Calculated properties

Mo3TaCN (Cm) / SCAN (remark: doubtful: it includes the strain energy of another functional's geometry) / formation energy per atom: -0.27 eV atom⁻¹
ZnMnTe2 (P-4m2) / DFT-HSE06 / largest single-site spin moment (m_max): 4.366 Bohr magnetons
CdSiN2 (R3m) / DFT-PBEsol (remark: doubtful: it includes the strain energy of another functional's geometry) / formation energy per atom: -0.18 eV atom⁻¹
LaAg2 (P6/mmm) / DFT (LDA) / formation energy per atom: -0.27 eV atom⁻¹
Ru4IrNi3 (Fmm2), -3% biaxial strain in the (010) plane / DFT-PBEsol / D(E) averaged from about 0.2 eV below to about 0.2 eV above E_F: 1.348 states/eV per atom / strain energy E_s: 42.64 meV atom⁻¹ / average in-plane stress (σ_xx + σ_yy)/2 (tensile > 0): -18.70 GPa
CrCo4SbO8 (C2/m) / PBE+U / cell length a: 10.52 angstrom / lattice parameter b: 5.991 angstrom / lattice constant c: 6.124 angstrom / β (conventional cell): 124.1 degrees
TaScCl8 (P2) / PBE+D3(BJ) / computed lowest direct band-gap energy E_dir: 2.138 eV
fluorite-type tin dioxide (Fm-3m) / DFT-PBE / atomic volume: 11.7 Å^3/atom [measured: SnO2 (P42/mnm): volume = 11.92 Å³/atom (diffraction)]
Al2Mg3N4 (C2/c) / revTPSS / effective mass of electrons: 0.25 mₑ
ordered Si0.5Ge0.5 (P-3m1), under uniaxial strain of -4.5% in the [0001] direction / GFN1-xTB (tight binding) / atomic volume: 22.6 Å^3/atom
GaInPAs (P-4m2), (110) in-plane biaxial strain of -3.6%, no out-of-plane cell relaxation / DFT-PBE / strain energy E_s: 30.39 meV atom⁻¹ / average in-plane stress (σ_xx + σ_yy)/2 (tensile > 0): -5.864 GPa
Ti3Zr2HfN6 (C2/m), (001) in-plane biaxial strain of -1.5%, no out-of-plane cell relaxation / PET-OMat-S (machine-learned potential) / strain energy E_s: 9.843 meV atom⁻¹ / average in-plane stress (σ_xx + σ_yy)/2 (tensile > 0): -9.874 GPa